Computed values

IrAg$_{3}$ (space group Pmm2), constrained to the CoAg$_{3}$ lattice by r2SCAN → density of states within about 0.2 eV of the Fermi energy 0.697 states/eV per atom
mercury(I) fluoride (space group F$\bar{4}$3m) by r2SCAN+D3(BJ) → density of states within about 0.2 eV of the Fermi energy 0.389 states/eV per atom, Fermi velocity averaged over the Fermi surface 6.264 10⁵ m/s, energy per atom referenced to the I4/mmm structure 471.7 meV per atom
InGaPSb (space group R3m) by PBEsol → density of states within about 0.2 eV of the Fermi energy 0.152 states/eV per atom, Fermi velocity averaged over the Fermi surface 3.608 10⁵ m/s
HfZrSi$_{3}$ (space group Cc), (001) biaxial strain, ε = -3.6% by r2SCAN → density of states within about 0.2 eV of the Fermi energy 0.421 states/eV per atom, strain energy per atom 19.18 meV per atom, average in-plane stress (tensile positive) -4.042 GPa
Co2PtNi2 (space group R3m), +2.4% biaxial strain in the (11-20) plane by PBEsol → density of states within about 0.2 eV of the Fermi energy 1.266 states/eV per atom, electron spin polarization in an energy window around E$_{F}$ -72.65 %, largest single-site spin moment (m$_{max}$) 1.807 μ_B, strain energy per atom 18.89 meV per atom, average in-plane stress (tensile positive) 10.36 GPa
cubic titanium monocarbide by PBE → density of states within about 0.2 eV of the Fermi energy 0.150 states/eV per atom, Hill shear modulus 179.4 GPa, modulus of elasticity (Hill average) 435.6 GPa, second-order elastic constant C$_{11}$ 519.4 GPa, second-order elastic constant C$_{12}$ 121.4 GPa, second-order elastic constant C$_{44}$ 167.3 GPa; vs experimental value: shear modulus 186 GPa (single crystal, 298 K), Young's modulus 460 GPa (cubic, ceramic, approximate), C11 500 GPa (NaCl structure), C12 110 GPa (single crystal), C44 175 GPa (cubic, single crystal, 298 K)
L12 LaPd$_{3}$ (space group Pm$\bar{3}$m), (001) biaxial strain, ε = -2% by PBEsol (remark: doubtful) → density of states within about 0.2 eV of the Fermi energy 0.244 states/eV per atom
ScTaB$_{2}$ (space group Pmn2$_{1}$) by PBEsol → density of states within about 0.2 eV of the Fermi energy 0.514 states/eV per atom
ordered Cu$_{3}$Al$_{0.5}$Ga$_{0.5}$ (space group Pmm2) by PBEsol → density of states within about 0.2 eV of the Fermi energy 0.322 states/eV per atom
CdAc$_{4}$HgGe$_{2}$ (space group R$\bar{3}$m) by r2SCAN → density of states within about 0.2 eV of the Fermi energy 0.846 states/eV per atom
CoNiTe2 (space group P-3m1), at 20 GPa by PBE → density of states within about 0.2 eV of the Fermi energy 0.640 states/eV per atom, Fermi velocity averaged over the Fermi surface 3.801 10⁵ m/s
CeTe (space group Fm-3m), +1.5% biaxial strain in the (001) plane, other dimensions held by PBEsol → density of states within about 0.2 eV of the Fermi energy 3.986 states/eV per atom, Fermi velocity averaged over the Fermi surface 0.964 10⁵ m/s, electron spin polarization in an energy window around E$_{F}$ 76.95 %, largest single-site spin moment (m$_{max}$) 0.859 μ_B, strain energy per atom 6.946 meV per atom, average in-plane stress (tensile positive) 2.279 GPa; vs experimental value: unstrained CeTe (Fm-3m): ordered moment 0.3 μB (for Ce)
1T-vanadium disulfide by r2SCAN+rVV10 → density of states within about 0.2 eV of the Fermi energy 0.340 states/eV per atom, Fermi velocity averaged over the Fermi surface 1.803 10⁵ m/s, electron spin polarization in an energy window around E$_{F}$ 62.14 %, largest single-site spin moment (m$_{max}$) 1.043 μ_B
Cu2TeSe (space group P-6m2), -3% biaxial strain in the (0001) plane, other dimensions held by MS2 → density of states within about 0.2 eV of the Fermi energy 0.481 states/eV per atom, strain energy per atom 24.12 meV per atom, average in-plane stress (tensile positive) -7.619 GPa
ordered Hf$_{0.2}$Ti$_{0.8}$N (space group R$\bar{3}$m) by PBE → density of states within about 0.2 eV of the Fermi energy 0.417 states/eV per atom, Hill shear modulus 177.7 GPa, modulus of elasticity (Hill average) 436.3 GPa, second-order elastic constant C$_{11}$ 491.4 GPa, second-order elastic constant C$_{12}$ 134.0 GPa, second-order elastic constant C$_{13}$ 169.9 GPa; vs experimental value: Hf0.2Ti0.8N (alloy, Fm-3m): Young's modulus 447 GPa (film, Berkovich nanoindentation)
MoReS$_{3}$Se (space group P3m1) by PBE → density of states within about 0.2 eV of the Fermi energy 0.561 states/eV per atom, electron spin polarization in an energy window around E$_{F}$ 8.60 %, largest single-site spin moment (m$_{max}$) 0.235 μ_B